DFT results

According to PBE+U, Cu3NiO4 (Pmn21) has a volume per atom of 12 Å3/atom.
According to DFT-r2SCAN, orthorhombic TiHfMg4O8 (P2221, no. 17) (biaxially strained by +2.4% in the (001) plane) has a volume per atom of 11 Å3/atom.
According to PBE+U, tetragonal V2MgNa2O7 (P-421m, no. 113) has a volume per atom of 15 Å3/atom.
According to CHGNet 0.3.0 (machine-learned potential), cubic RuSrO3 (Pm-3m, no. 221) has a volume per atom of 13 Å3/atom. In the lab, RuSrO3 (Pnma) shows a volume of 12.08 Å³/atom (diffraction).